In experiments on MnB (Pnma), the volume is 8.59 Å³/atom (300 K, diffraction). With r²SCAN, we obtain for FeB-type MnB a volume per atom of 8.3 Å3/atom.

Calculations on Si: silicon with 3 B and 1 Ga added, and 3 Si removed, structure f6c3f0 with our DFT code (PBEsol) yield a relative energy (starting structure = 0) of -0.42 eV.

Calculations on Y2O2ICl in R3m with r²SCAN yield a theoretical density of 4.65 g/cc, a formation energy with respect to competing phases of 48 meV/atom and an E_coh per atom of 5.92 eV per atom.

With r2SCAN+rVV10, we obtain for an Ag2TaSbO6(10-14) slab in R-3 a VBM depth below vacuum of 5.95 eV.

Calculations on a Sc2RePt(311) slab in Fm-3m with r2SCAN+rVV10 yield a work function φ of 3.50 eV.

Calculations on Sc2PdSi in Pmmn with r²SCAN yield an enthalpy of formation of -0.87 eV per atom.

Calculations on a Li2Al3SbO8(02-21) slab in R-3m with r²SCAN (remark: may be polar) yield a surface energy σ of 1.78 J/m².

With r²SCAN, we obtain for SrTaN2 in R-3m an enthalpy of formation of -1.21 eV per atom.

Calculations on K3AlF6 in Fm-3m with r²SCAN yield a theoretical density of 2.75 g/cc, a formation energy with respect to competing phases of 18 meV/atom and an E_coh per atom of 4.56 eV per atom.

With r2SCAN+rVV10, we obtain for a Zr2RePd(110) slab in Fm-3m a work function φ of 4.22 eV.

With GGA-PBE, we obtain for a Hg5In5As6Se4(010) slab in C2 a surface energy σ of 0.12 J/m².

Calculations on Ca3PbS4 in Pmmm with r²SCAN yield a theoretical density of 3.92 g/cc and a formation energy with respect to competing phases of 18 meV/atom.

Calculations on orthorhombic ScRuSi with GGA-PBEsol yield a volume per atom of 15.7 Å3/atom.

Calculations on a NiZnSb(111) slab in F-43m (no spin) with GGA-PBE yield a surface energy σ of 0.81 J/m².

With r2SCAN+rVV10, we obtain for Tl2CuIrCl6 in R3 a magnetization M of 0.00 μ_B/atom.

Calculations on BaPtP in P2_13 with r²SCAN yield a volume per atom of 23.6 Å3/atom.

Calculations on HfV2Ga4 in I4/mmm with r²SCAN yield a theoretical density of 8.79 g/cc and a density of states at the Fermi level of 0.30 per eV per atom.

Calculations on SrSn3S4 in R3 with r2SCAN+rVV10 yield a magnetization M of 0.00 μ_B/atom.

With GGA-PBEsol, we obtain for the Ga3InAs2Sb2/Ga3InAs4 heterostructure with a cation-first interface and −1.2% strain in Ga3InAs4 a magnitude of ε_barrier of 4.89 %.

Calculations on BaCCl in C2/m with vdW-DF-cx yield a magnetization M of 0.00 μ_B/atom.

With r2SCAN+rVV10, we obtain for W3Se2Br2 in P-1 a theoretical density of 9.12 g/cc, a formation energy with respect to competing phases of 140 meV/atom and an E_coh per atom of 5.15 eV per atom.

With VASP (PBEsol), we obtain for GaAs doped with carbon to 10^15.4 atoms/cm³ and grown at a temperature of 480 °C (anion share 0.8) (remark: an upper limit) a log₁₀ of the charge carried by compensating defects in e per cm³ of 12 and a log₁₀ of the solubility C_sol in cm⁻³ of 10.00.

Calculations on a CaPdAl2(010) slab in Cmcm with RPBE yield a RPBE-calculated nitrogen adsorption energy ΔE_N* of -0.53 eV.

With VASP (PBE-D3), we obtain for microporous AlPO4 (IZA code ATO) at 345 K under a pressure of 1 bar (Xe alone) a −ΔH_ads of 35.8 kJ/mol, a diffusion barrier of 0.133 RT and a log10 of the Henry coefficient KH in mol/(kg bar) of 1.43.

Experiment gives Nb (Im-3m) a volume of 18.56 Å³/atom (diffraction). With GGA-PBE, we obtain for bcc Nb a volume per atom of 18.1 Å3/atom.

Calculations on a NbP2(021) slab in Cmc2_1 with r²SCAN yield a surface energy σ of 1.24 J/m².

With GGA-PBE, we obtain for a VSb2(110) slab in I4/mcm a surface energy σ of 0.53 J/m².

With r²SCAN, we obtain for Lu2Ru5B4 in Fmmm a magnetization M of 0.00 μ_B/atom.

As measured, Be3N2 (Ia-3) has a band gap of 3.8 eV (film, ellipsometry). Calculations on Be3N2 in P6_3/mmc with HSE yield a calculated minimum direct energy gap of 6.16 eV.

With GGA-PBE, we obtain for Ni3Cu4Al8 in Pm-3m a theoretical density of 5.37 g/cc, a formation energy with respect to competing phases of 41 meV/atom, an E_coh per atom of 4.10 eV per atom and a density of states at the Fermi level of 0.24 per eV per atom.

With r²SCAN, we obtain for ZnBeS2 in Pna2_1 a shear modulus of elasticity of 49 GPa and a Young's modulus of 125 GPa.

As measured, Na2Si2O5 (P21/c) has a density of 2.6 g/cm³ (monoclinic). With r²SCAN, we obtain for Na2Si2O5 in P2_1/c a theoretical density of 2.59 g/cc, a formation energy with respect to competing phases of -11 meV/atom and an E_coh per atom of 5.58 eV per atom.